Simulation summary

Within r2SCAN, Al2SiO4F2 (space group P42/mnm) is found to have an energy of formation of -3.21 eV/atom. As measured, Al2SiO4F2 (topaz, Pnma) has a formation enthalpy of -3084 kJ/mol (powder, 298.15 K, oxide-melt solution calorimetry with ancillary data).

K₅InSe₄ (space group #14) was studied in r2SCAN+rVV10, where its energy of formation equals -1.25 eV/atom.

Within r2SCAN, LiSc₃Se₄ (space group #139) is found to have an energy of formation of -1.83 eV/atom.

BeWN₂ (space group #186) was studied in r2SCAN+rVV10, where its energy of formation equals -0.97 eV/atom.

Within r2SCAN+rVV10, (SOF3)(BF4) (space group R3m) is found to have an energy of formation of -2.22 eV/atom.

ZnBe₂S₃ (space group #43) was studied in r2SCAN, where its energy of formation equals -1.13 eV/atom.

Within r2SCAN+rVV10, CoFeO₂(OH)₂ (space group #12) is found to have an energy of formation of -1.32 eV/atom.

K2CdGeSe2S2 (space group Fmm2) was studied in r2SCANh, where its energy of formation equals -1.01 eV/atom.

Within r2SCAN+rVV10, Mg2CdB2 (space group R-3m) is found to have an energy of formation of -0.12 eV/atom.

Within r2SCAN, YSi₈O (space group #166) is found to have an energy of formation of -0.70 eV/atom.

Cs₂NaBiCl₆ (cesium sodium bismuth chloride) (space group #225) was studied in r2SCAN+rVV10, where its energy of formation equals -1.94 eV/atom.

Mg₃BN₃ (magnesium boron nitride) (space group #123) was studied in r2SCAN, where its energy of formation equals -0.99 eV/atom.

Ag2MgGeTe4 (space group I-42m) was studied in HSE06, where its energy of formation equals -0.37 eV/atom.

Within r2SCAN, VMn₂Co₃Ge₃ (space group #46) is found to have an energy of formation of -0.26 eV/atom.

Rb2Al6Ge2Sb3As (space group Pm) was studied in HSE06, where its energy of formation equals -0.27 eV/atom.

Within HSE06, MgBe₂S₃ (space group #160) is found to have an energy of formation of -1.19 eV/atom.

Within r2SCAN, MgSiN2 (space group Pna21) is found to have an energy of formation of -1.35 eV/atom.

Ac₂MgCd₃Al₄ (space group #21) was studied in PBEsol, where its energy of formation equals -0.32 eV/atom.

TiOTe (space group #198) was studied in r2SCAN+U, where its energy of formation equals -1.58 eV/atom.

HfTaO₃N (space group #38) was studied in r2SCAN, where its energy of formation equals -2.88 eV/atom.

inverse spinel magnesium gallate (space group #91) was studied in r2SCAN, where its energy of formation equals -2.39 eV/atom.

Within r2SCAN+rVV10, InS (space group P63mc) is found to have an energy of formation of -0.69 eV/atom. Experimentally, InS (Pnnm) has a formation enthalpy of -33 kcal/mol (298 K).

CuMg₄O₅ (space group #87) was studied in r2SCAN+U, where its energy of formation equals -2.56 eV/atom.

Within vdW-DF3-opt2, α-As2Te3 (space group C2/m) is found to have an energy of formation of -0.01 eV/atom. Measurements on As2Te3 (C2/m) find a formation enthalpy of -9 kcal/mol (298 K).